Computed values

| compound | symmetry | case | lab value | functional | remark | average volume per atom [Å³ per atom] |
|---|---|---|---|---|---|---|
| palladium | - | - | volume 14.71 Å³/atom (diffraction) | DFT (r2SCAN) | - | 15 |
| α-quartz-type FePO4 | P3121 | - | volume 13.94 Å³/atom (diffraction) | PET-OMat-S (machine-learned potential) | not the ground state | 15 |
| EuPdPtAs2 | P4/nmm | - | - | MACE-MPA-0 (machine-learned potential) | - | 20 |
| NbMoN2 | P-3m1 | -2% biaxial strain in the (0001) plane | - | AM05 | - | 10 |
| platinum | - | - | volume 15.08 Å³/atom (diffraction) | GFN1-xTB (tight binding) | - | 17 |
| K₂ScCuI₆ | No. 225 | - | - | DFT (PBEsol) | - | 36 |
| BaFe2PbO6 | P4/mmm | -2.4% biaxial strain in the (001) plane | - | DFT (PBE) | - | 12 |
| MgCoAu | No. 38 | 5 GPa | - | EAM (force field) | doubtful: it relaxed to a cell whose proportions differ from the given one's by over 8% | 16 |
| quartz (silica) | No. 152 | (0001) plane strained biaxially by -1% | unstrained SiO2 (P3121): volume 12.62 Å³/atom (diffraction) | PBE+D3(BJ) | - | 12 |
| HfPt₂NiSi₄ | No. 6 | - | - | PET-OMat-S (machine-learned potential) | - | 15 |
| rock salt cadmium oxide | - | 4 GPa | CdO (Fm-3m) at ambient pressure: volume 12.94 Å³/atom (diffraction) | DFT (PBEsol) | - | 13 |
| SnGe3 | P-4m2 | - | - | DFT (r2SCAN) | - | 26 |
| GaSc₂N₃ | No. 156 | - | - | DFT (PBE) | - | 14 |
| Pb₂ZrRuO₆ | No. 123 | - | - | DFT (PBEsol) | - | 13 |
| Mg₁₄AgSb | No. 187 | under uniaxial strain of -2% in the [0001] direction | - | DFT (PBEsol) | - | 21 |
| Ta₂Nb₂TiC₅ | No. 8 | (010) plane strained biaxially by -2.4% | - | PET-OMAD-S (machine-learned potential) | - | 10 |
| CdZnSe₂ | No. 166 | - | - | PET-OMAD-S (machine-learned potential) | - | 20 |
| Ruddlesden-Popper strontium orthotitanate | No. 139 | (100) plane strained biaxially by +0.75% | unstrained Sr2TiO4 (I4/mmm): volume 13.58 Å³/atom (diffraction) | DFT (r2SCAN) | - | 14 |
| NbSe₂Br₂ | No. 12 | - | volume 25.58 Å³/atom (293 K, diffraction) | PBE+D3(BJ) | - | 25 |
| HfTi4N5 | Immm | - | - | DFT (PBE) | - | 10 |
| In₄P₂BiSb | No. 160 | - | - | DFT (r2SCAN) | - | 31 |
| CoNiGeSi | No. 25 | (100) plane strained biaxially by -2% | - | rev-vdW-DF2 | doubtful: it relaxed to a cell whose proportions differ from the given one's by over 8% | 12 |
| SnPbSeTe | No. 31 | - | - | rev-vdW-DF2 | - | 31 |
| ZnZrSb2 | R3m | - | - | DFT (PBEsol) | - | 31 |
| ZrAu2 | I4/mmm | - | - | PET-OMAD-S (machine-learned potential) | - | 18 |
| RuNiAl₂ | No. 99 | under uniaxial strain of +1.5% in the [001] direction | - | SevenNet-l3i5 (machine-learned potential) | - | 13 |
| LuTmIn₂ | No. 225 | - | - | DFT (r2SCAN) | doubtful: the cell may not be fully relaxed | 26 |
| K₂TaNbO₆ | No. 123 | - | - | DFT (PBEsol) | - | 13 |
| SnSiO₄ | No. 22 | - | - | SevenNet-0+D3(BJ) (machine-learned potential) | - | 17 |
| barium titanate | No. 38 | under uniaxial strain of +0.75% in the [001] direction | unstrained BaTiO3 (Amm2): volume 12.87 Å³/atom (diffraction) | DFT (PBEsol) | - | 13 |
| TiSiN₂O | No. 9 | (001) plane strained biaxially by +2.4% | - | DFT-LDA | - | 14 |
| cubic perovskite silver niobate | - | - | AgNbO3 (Pbcm): volume 12.15 Å³/atom (292 K, diffraction) | DFT (PBE) | - | 13 |